When the (11-20) surface of LaAgO2 (R-3m) (3.8 Å film) is calculated with HSE06@PBE, the ionization potential is 5.8 eV.
When the (010) facet of TiWAl$_4$ (Amm2, no. 38) (7.7 Å thin film) is calculated with GGA-PBE, the density of states within about 0.2 eV of the Fermi level is 0.734 states/eV per atom.
We ran GGA-PBEsol on the (10-10) surface of L11 PtCu (R-3m) (4.7 Å film) and found that its work function is 5.4 eV.
When Mn$_2$Co$_{21}$B$_6$ (Fm-3m, no. 225) is calculated with LDA, the density of states within about 0.4 eV of the Fermi level is 1.284 states/eV per atom, the spin polarisation near the Fermi level is -10.57 % and the largest spin moment on one atom is 2.011 μB.
We ran r²SCAN0 on a 2D slab of Y$_2$GeI$_2$ (R-3m, no. 166) (3-layer) and found that its ionization potential is 5.2 eV.
When Se$_{P}$ in Al$_3$PAsSb (P3m1, no. 156) (on 1 of 4 sublattice sites) is calculated with r²SCAN, the lattice constant a is 4.117 Å, the lattice constant c is 9.975 Å, the mean distance from the doped site to its 4 nearest neighbours is 2.602 Å and the change in volume per atom is 1.210 %.
We ran GGA-PBE on the (010) facet of TaNbAsP (Imm2, no. 44) (5.1 Å thin film) and found that its work function is 4.4 eV.
We ran MACE-MPA-0 (machine-learned potential) on MgZn3S4 (P-43m) and found that its energy of mixing from ZnS and MgS in the F-43m structure is 8.825 meV/atom.
When the (11-20) facet of GaAlN$_2$ (P3m1, no. 156) (9.5 Å thin film) is calculated with r²SCAN, the ionization potential is 6.0 eV.
We ran r²SCAN on chalcopyrite CdGeAs$_2$ (I-42d, no. 122) and found that its volume is 25 Å³/atom.
We ran GGA-PBE on Mg$_5$Al$_2$Zn (Amm2, no. 38) and found that its mean distance from Zn to its 12 nearest neighbours is 3.035 Å.
When the (10-10) facet of KAgBr$_2$ (P-3m1, no. 164) (14.7 Å thin film) is calculated with GGA-PBE (remark: doubtful: it includes the strain energy of another functional's geometry), the surface energy is 0.1 J/m2.
When the (111) facet of cuprite (Cu$_2$O) (12.2 Å thin film) is calculated with GGA-PBEsol, the ionization potential is 4.8 eV. Experimentally, the (111) surface of Cu2O (Pn-3m) has an ionisation energy of 5.78 eV ((111) face, 90 K, 6 eV laser photoemission).
We ran MACE-MPA-0 (machine-learned potential) on a neutral Sb interstitial in In3GaSb4 (P-43m) (32-atom cell, from the pure elements) and found that its formation energy is 2.3 eV.
When the (0001) facet of K$_3$P (P6$_3$/mmc, no. 194) (15.2 Å thin film) is calculated with r²SCAN (remark: doubtful: it includes the strain energy of another functional's geometry), the surface energy is 0.2 J/m2.
We ran r²SCAN on Cd$_{In}$ in InGaTe$_2$ (R-3m, no. 166) (on 1 of 13 sublattice sites) and found that its lattice constant a is 4.291 Å, its lattice constant c is 20.82 Å, its mean distance from the doped site to its 6 nearest neighbours is 3.036 Å and its change in volume per atom is -0.248 %.
We ran LDA on a 2D slab of HfSSe (C2/m, no. 12) (1-layer) and found that its electron affinity is 5.4 eV.
When V$_{O}^{0}$ in MgO (Fm-3m, no. 225) (supercell of 54 atoms) is calculated with LDA, the mean outward shift of the defect site's first shell of neighbours is 0.010 Å and the largest shift of a host atom is 0.010 Å.
When the (001) surface of TaW2 (Fmmm) (6.8 Å film) is calculated with SevenNet-l3i5 (machine-learned potential), the surface energy is 3.0 J/m2.
When Sn$_{Hf}$ in HfN (Fm-3m, no. 225) (on 1 of 16 sublattice sites) is calculated with LDA, the lattice constant a is 4.470 Å, the mean distance from the doped site to its 6 nearest neighbours is 2.266 Å and the change in volume per atom is 1.572 %.
When LiZn (Cmmm, no. 65) is calculated with GGA-PBE, the formation energy is -0.2 eV/atom.
We ran LDA on Si substituting for Al in Mg2AlNbO6 (R3) (1 in 4) and found that its substitution energy is 2.2 eV.
When the (010) facet of NbWMo$_2$ (Cmmm, no. 65) (6.7 Å thin film) is calculated with GGA-PBEsol, the computed band gap is 0.0 eV.
When AgCuS (Cmcm, no. 63) is calculated with r²SCAN, the computed smallest direct gap is 0.458 eV. Measurements on AgCuS (room-temperature orthorhombic (beta), Cmc21) find a band gap of 0.9 eV (optical diffuse reflectance).